DFT (r2SCAN) predicts that the (411) facet of Mo3 Sb7 (Im3̄m, No. 229) has an E_vac − EF of 4.55 eV.
DFT (r2SCAN) predicts that the (121) facet of Co11 Ge5 Mn4 (I4/m, No. 87) has a surface energy per unit area of 2.15 J/m2.
DFT (r2SCAN) gives the (011̄2) facet of Al1 Ir3 Pr2 (R3̄m, No. 166) a surface energy per unit area of 1.48 J/m2.
DFT (r2SCAN) gives AgSbTeO2F6 (P21/c) a volume of 15.4 Å^3/atom.
DFT (r2SCAN) predicts that ZnGaAlO4 (Cmcm) has a formation energy per atom of -2.31 eV/atom.
DFT (r2SCAN) predicts that Ca2Mg3Ag9 (C222) has a crystal density of 6.67 g cm⁻³, an energy relative to competing phases of 12 meV per atom, a crystal binding energy relative to isolated atoms of 2.72 eV/atom and a density of states at the Fermi level of 0.31 per eV per atom.
r2SCANh gives L12 Pt₃Zn (Pm3̄m, No. 221) a volume of 14.7 Å^3/atom. In experiments on it, the volume is 14.75 Å³/atom (diffraction).
DFT (r2SCAN) predicts that Al8 Sn1 (I4/mmm, No. 139) has an area fraction of {001} facets in the Wulff shape of 2.2 %.
DFT (r2SCAN) gives the (101) surface of TaNi2Al5 (I4/mmm) (no spin) an E_vac − EF of 4.49 eV.
DFT (r2SCAN) gives the (001) surface of NaIrGe (P4/nmm) a surface energy per unit area of 0.26 J/m2.
r2SCAN+rVV10, against HSE06's band edges gives interstitial H in GeF2 (P212121) a deepest defect level measured from the nearest band edge of 2.54 eV, a donor depth below Ec of 2.65 eV, a defect acceptor level above the valence band edge of 2.54 eV and a formation energy of interstitial H⁺ with the Fermi level at the valence band maximum of -0.70 eV.
DFT (r2SCAN) gives Cd1 Cu2 In2 Se5 (C222₁, No. 20) a net spin moment of 0.00 Bohr magnetons per atom.
band alignment in G0W0 (on r2SCAN's bands) gives the (110) surface of Al2SbAs (I-42d) a G0W0 ionization potential of 6.00 eV, an electron affinity χ at the G_0W_0 level of 3.88 eV, a G0W0 valence band offset (hole barrier) from InP at the most stable surface of 0.02 eV, a minimum carrier injection barrier from InP in G0W0 of 0.02 eV and a G0W0 conduction band offset relative to InP for the most stable surface of 0.65 eV.
DFT (r2SCAN) predicts that Fe4 Ir1 (I4/m, No. 87) has a shear modulus G of 88 GPa and a Young's modulus E of 230 GPa.
DFT (r2SCAN) predicts that KW31 (Fm-3m) (no spin) has a volume of 16.1 Å^3/atom.
DFT-PBEsol gives C3 Ga2 Zr5 (R3̄m, No. 166) a shear modulus G of 102 GPa and a Young's modulus E of 250 GPa.
DFT (r2SCAN) gives CaTiGeO5 (C2/c) a volume of 12.1 Å^3/atom.
DFT (r2SCAN) predicts that CuCd2GaSe4 (Pmn21) has a volume of 25.1 Å^3/atom.
RPBE predicts that the (001) surface of CuHgAuSnTe3S (Cm) (remark: relaxed again to a volume 11% larger than its try's) has an Ead of S using RPBE of 0.69 eV.
DFT (r2SCAN) predicts that Ni5 Zr3 (Cmcm, No. 63) has a crystal density of 7.98 g cm⁻³, an energy relative to competing phases of 33 meV per atom, a crystal binding energy relative to isolated atoms of 5.46 eV/atom and a density of states at the Fermi level of 0.68 per eV per atom.
DFT (r2SCAN) predicts that Fe2 Ir1 (Cmcm, No. 63) has a volume of 13.0 Å^3/atom.
DFT (r2SCAN) gives the (001) surface of RbFe2P2 (I4/mmm) a r2SCAN-calculated hydrogen adsorption energy ΔE_H of 0.38 eV, a r2SCAN-calculated chlorine adsorption energy ΔE_Cl of -2.52 eV and a r2SCAN-calculated ΔΔE_ads(H − Cl) of 2.90 eV.
r2SCAN+rVV10 gives Al1 Fe4 Ge1 (C2/m, No. 12) a volume of 12.3 Å^3/atom.
DFT (r2SCAN) predicts that the (111) surface of Hf2ReCu (Fm-3m) (another cut) has a surface energy per unit area of 2.16 J/m2.
r2SCAN+rVV10 gives the (112̄0) facet of Cu2 Rh3 Sb1 (P3̄m1, No. 164) a surface energy per unit area of 2.05 J/m2.
DFT (r2SCAN) predicts that TaFe2B2 (Pmc21) has a volume of 10.0 Å^3/atom.
r2SCAN+rVV10 gives As24 Cd11 Mo1 (P2, No. 3) a largest atom-resolved magnetic moment of 2.50 μB, a magnetization of 0.00 T and an energy of the lowest non-ferromagnetic order relative to the ferromagnetic state of -36 meV per magnetic atom.
DFT (r2SCAN) gives Fe2 Gd1 O6 Y1 (Pmc2₁, No. 26) a shear modulus G of 86 GPa and a Young's modulus E of 225 GPa.
r2SCAN+rVV10 gives Sr2WO5 (Pnma) a net spin moment of 0.00 Bohr magnetons per atom.
DFT (r2SCAN) predicts that the (101) facet of Os1 Se2 (Pnnm, No. 58) has a surface energy per unit area of 1.06 J/m2.
DFT (r2SCAN) predicts that alpha-quartz-type GaAsO₄ has a formation energy per atom of -1.63 eV/atom. In experiments on GaAsO4 (P3121), the formation enthalpy is -240.6 kcal/mol (298 K).
DFT (r2SCAN) gives Cu1 Ga3 Hf2 (Cm, No. 8) a volume of 16.4 Å^3/atom.